First-principles data

Compound, Space group, Case, Theory, Remark, Result, measured
CaPdF5, C2/c, -, GGA-PBEsol, -, frequency of the lowest Γ-point optical mode (negative values denote imaginary frequencies) 28.48 1/cm, -
RuCoPbO6, P312, -, HSEsol, doubtful, volume 10.6 A^3/atom, -
InGa2AlSb4, I-4, +3% uniaxial strain along [110], r²SCAN, -, volume 30.9 A^3/atom, -
In5Ga2As3Bi4, R3m, -, GGA-PBEsol, -, DOS within ~0.4 eV of E_F 0.146 states/eV per atom; isotropic shear modulus μ (Hill approximation) 17.69 GPa; E_VRH 46.71 GPa; C11 68.23 GPa; C12 31.52 GPa; C13 28.03 GPa, -
Nb6InSn, Pm-3, +2% uniaxial strain along [001], PET-MAD-S 1.6 (machine-learned potential), -, "energy relative to the unstrained structure 3.674 meV per atom; uniaxial stress (+ tensile, − compressive) 3.128 GPa", -
Y3NiLi2Al3, P-62m, -, GGA-PBEsol, -, C13 42.84 GPa; C33 107.9 GPa; C44 39.89 GPa; largest local spin magnetic moment μ_spin 0.038 μ_B; isotropic Poisson ratio (VRH) 0.265; polycrystalline longitudinal sound velocity 5.056 km s⁻¹, -
ordered K0.5Li1.5O, Pn-3m, -, LDA, doubtful: the cell and its end members may not have kept one structure, mixing enthalpy with respect to Fm-3m Li2O and Fm-3m K2O 428.3 meV per atom, -
BaAuInGe2, I-4m2, -, PET-OMat-S (machine-learned potential), -, E_f -0.43 eV per atom, -
A-type Lu2O3, P-3m1, -, HSE, -, volume 12.8 A^3/atom, Lu2O3 (I213): volume 14.02 Å³/atom (diffraction)
TiPdGe, F-43m, -0.75% biaxial strain in the (110) plane, PBEsol on HSE06 bands+SOC, -, "300 K electron mobility averaged over x, y and z 107.1 cm² V⁻¹ s⁻¹; mean electron mobility in the plane of strain at 300 K 103.2 cm² V⁻¹ s⁻¹; out-of-plane component of the electron mobility μ_n under in-plane strain (300 K) 114.9 cm² V⁻¹ s⁻¹; hole mobility μ_h at 300 K (averaged over directions) 87.59 cm² V⁻¹ s⁻¹; mean μ_p within the strained plane at T = 300 K 108.9 cm² V⁻¹ s⁻¹; 300 K hole mobility in the direction normal to the strained plane 44.97 cm² V⁻¹ s⁻¹", -
InGa3P2Sb2, Pm, -1.5% uniaxial strain along [100], SevenNet-l3i5 (machine-learned potential), without LO-TO splitting, ω_max(Γ) 311 1/cm, -
LuTiSi, P4/nmm, -, GGA-PBEsol, -, volume 18.8 A^3/atom, -
HfGaAs, P4/nmm, -, r²SCAN+SOC, -, DOS within ~0.2 eV of E_F 0.542 states/eV per atom, -
Ca2ZnCd3Ga2Al2, C2, +1.5% shear strain between [001] and [010], N12, -, DOS within ~0.2 eV of E_F 0.316 states/eV per atom; energy relative to the unstrained structure 0.498 meV per atom; σ_shear 0.517 GPa, -
MnMo2Al3, Cmmm, -, GGA-PBEsol, not the ground state, volume 14.2 A^3/atom, -
Na2AcYS4, P2/m, -, r²SCAN, -, "unit-cell parameter a 7.077 Å; length of lattice vector b 4.166 Å; lattice parameter c 7.247 Å; volumetric mass density 4.053 g/cm^3; ⟨d_NN⟩ 2.855 Å; ∠(a, c) of the conventional cell 110.0 °", -
ScBi3S6, R-3, -, r²SCAN, -, unit-cell parameter a 11.84 Å; lattice parameter c 13.09 Å; volumetric mass density 5.418 g/cm^3; ⟨d_NN⟩ 2.605 Å; mean interatomic distance between bismuth and its 6 nearest neighbouring atoms 2.849 Å, -
Mo2Sn2PtS10, P-3m1, -, GGA-PBEsol, doubtful: it includes the strain energy of another functional's geometry, E_f -0.45 eV per atom, -
CdSe, Fm-3m, +2.4% biaxial strain in the (110) plane, PET-MAD-S 1.6 (machine-learned potential), -, frequency of the lowest Γ-point optical mode (negative values denote imaginary frequencies) 57.43 1/cm, -
RbKSb2S4, C2, -0.8% biaxial strain in the (001) plane, HSE, -, volume 31.8 A^3/atom, -
TiMo3Ru4, P-6m2, -, MACE-MPA-0 (machine-learned potential), -, frequency of the lowest Γ-point optical mode (negative values denote imaginary frequencies) 31.74 1/cm, -
Na2CuAsS4, I-42m, on the lattice of Na2CuSbS4, GGA-PBEsol, without LO-TO splitting, ω_max(Γ) 348 1/cm, -
Zr2GeC, R3m, on the lattice of Ti2GeC, GGA-PBEsol, -, DOS within ~0.2 eV of E_F 0.370 states/eV per atom; mean Fermi velocity ⟨v_F⟩ 5.303 10⁵ m/s, -
In2Sc3P2N3, C2/m, -, HSE12s, -, calculated energy band gap 0.00 eV, -
HfSiGe2O8, Pmmm, -, r²SCAN+rVV10, -, volume 9.8 A^3/atom, -
TiAuZn2, P4/mmm, -, BLYP, without LO-TO splitting, ω_max(Γ) 224 1/cm, -
SrNi2F6, P-31m, -, PET-OMat-S (machine-learned potential), -, frequency of the lowest Γ-point optical mode (negative values denote imaginary frequencies) 106.5 1/cm, -
InGa3P3As, R3m, on the lattice of InGa3P3Sb, HSE12s, -, calculated energy band gap 0.79 eV, -
Zr2RuSi2, Immm, -1% uniaxial strain along [001], r²SCAN, without LO-TO splitting, ω_max(Γ) 429 1/cm, -
ordered Ga0.4Al0.6N, Imm2, -, r²SCAN, -, E_f -1.27 eV per atom, -
SrCu3Si2, P6/mmm, -, GGA-PBEsol, -, calculated energy band gap 0.00 eV, -
Ba3SrMg2As4, Cm, -, r²SCAN, -, "volumetric mass density 4.435 g/cm^3; ⟨d_NN⟩ 2.912 Å; unit-cell parameter a 17.46 Å; length of lattice vector b 4.571 Å; lattice parameter c 7.957 Å; ∠(a, c) of the conventional cell 90.60 °", -